DFT results

rMS-RPBEl gives the (11-20) surface of intermetallic La6RhCo2 (P-31m, No. 162) (13.9 Å slab) a work function φ of 2.36 eV.
PBE0 predicts that CsPbInCl6 (cesium lead indium chloride) (P312, No. 149) has a theoretical widest band gap in the vicinity of the Fermi level of 5.262 eV and a theoretical HOMO-LUMO energy gap ΔE_HL of 5.262 eV.
DFT-PBEsol gives a neutral W-on-Ta antisite (next to 7 Ta and 1 W) in Ta5W2 (R-3m) (28-atom cell, W-rich) an energy of formation of -0.35 eV.
DFT-PBEsol gives Y7In2Se3 (yttrium indium selenide) (C2/m, No. 12) (remark: doubtful: the cell and its end members may not have kept one structure) a mixing energy relative to In3Se and Y3Se in the R-3m structure of -299.2 meV per atom.
DFT-HSE06 predicts that a Ga-on-In substitution (GaIn) (next to 3 Ag and 9 In) in intermetallic Ag3In4Sn (P3m1, No. 156) (1 in every 16 substituted) (remark: doubtful: it includes the strain energy of another functional's geometry) has a substitutional energy of 0.14 eV.
DFT-HSE06 gives a (110) film of Ti2TaBi (about 12 Å thick, with As for the outermost Bi) a theoretical band gap E_g of 0.00 eV.
DFT (LDA) predicts that the (1 1 0) surface of As2CdGeRb (P-1, No. 2) (12.5 Å slab) has a conduction band minimum below the vacuum level of 3.12 eV.
PBEsol+DMFT gives Zr2Ti2CrN5 (zirconium titanium chromium nitride) (R3m, No. 160) a largest local d moment surviving at long times in the paramagnet of 2.384 μB and a max. instantaneous d moment of 2.741 μB.
DFT-r2SCAN predicts that F5O2Pb2V (P-1, No. 2) has a theoretical widest band gap in the vicinity of the Fermi level of 2.794 eV and a theoretical HOMO-LUMO energy gap ΔE_HL of 2.794 eV.
rev-vdW-DF2 gives intermetallic Ru2Cu3Pt5Al4 (Amm2, No. 38) a density of states N(E) averaged over approximately E_F ± 0.4 eV of 0.670 states/eV per atom.
DFT-PBEsol gives a P-on-S substitution (PS) in MoSSe3W (Pmm2, No. 25) (1 in every 8 substituted) (remark: doubtful) a total spin moment m_s of the cell of 0.242 μB and a highest spin magnetic moment among all atomic sites of 0.074 μB.
DFT-HSE06 predicts that intermetallic Fe3Ni2 (Pmna, No. 53) has a net magnetization of 2.05 μ_B/atom. In experiments on Fe0.6Ni0.4 (alloy, Fm-3m), the saturation moment per atom is 1.78 μB (magnetisation).
rev-vdW-DF2 predicts that AsCa2Cu2P (P-6m2, No. 187) has a density of states N(E) averaged over approximately E_F ± 0.4 eV of 0.216 states/eV per atom.
DFT-PBEsol predicts that Ag3PS4 (Pmn21, No. 31) has a theoretical widest band gap in the vicinity of the Fermi level of 0.979 eV and a theoretical HOMO-LUMO energy gap ΔE_HL of 0.979 eV. As measured, it has a band gap of 2.43 eV (powder, diffuse reflectance).
SevenNet-0 (machine-learned potential) gives Ba2IrO4 (I4/mmm) a ΔE_f of -1.91 eV/atom.
HSE06+D3(BJ) predicts that an Al substitutional (AlSe) in trigonal Se (11.1% Al doping) has a theoretical HOMO-LUMO energy gap ΔE_HL of 0.000 eV.
DFT-r2SCAN gives a Nb-on-W substitution (NbW) (next to 10 Si) in GeSi7TaW3 (P4mm, No. 99) (8.33% Nb doping) a density of states N(E) averaged over approximately E_F ± 0.4 eV of 0.219 states/eV per atom.
DFT-PBEsol gives a Sb-on-Cd substitution (SbCd) (site 4 of 4) in Cd4Zn3Te7 (cadmium zinc telluride) (Imm2, No. 44) (1 in every 8 substituted) (remark: doubtful: the moment doesn't fit the electron count, so bands are partly filled on this k-mesh) a total spin moment m_s of the cell of 0.779 μB and a highest spin magnetic moment among all atomic sites of 0.260 μB.
DFT-PBEsol predicts that Cu2GeSe3 (Cm, No. 8) (remark: doubtful: it relaxed to a cell whose proportions differ from the given one's by over 8%) has a density of states N(E) averaged over approximately E_F ± 0.4 eV of 0.207 states/eV per atom.
DFT-HSE06 gives a La-on-Ba substitution (LaBa) in Rb2BaO2 (rubidium barium oxide) (C2/m, No. 12) (1 in every 7 substituted) a theoretical widest band gap in the vicinity of the Fermi level of 0.463 eV and a theoretical HOMO-LUMO energy gap ΔE_HL of 0.000 eV.
DFT-PBEsol gives Hf2FePtSb2 (I-42d) an elastic constant C44 of 74.13 GPa, a Voigt-Reuss-Hill Poisson ratio ν_VRH of 0.293, an aggregate compressional wave velocity V_P of 4.580 km s⁻¹, a polycrystalline transverse sound velocity of 2.477 km s⁻¹ and a θ_D from the mean sound velocity of 305.6 K.
DFT-r2SCAN predicts that the (0 0 1) surface of intermetallic CrAg8 (I4/mmm, No. 139) (8.1 Å slab) has a highest spin magnetic moment among all atomic sites of 4.321 μB.
DFT-HSE06 gives TiMoSi (titanium molybdenum silicide) (P-62m, No. 189) a density of states N(E) averaged over approximately E_F ± 0.2 eV of 0.602 states/eV per atom.
PET-MAD-S 1.6 (machine-learned potential) gives intermetallic Sc3PdGa2 (P4/mmm, No. 123) a compression modulus of 78 GPa.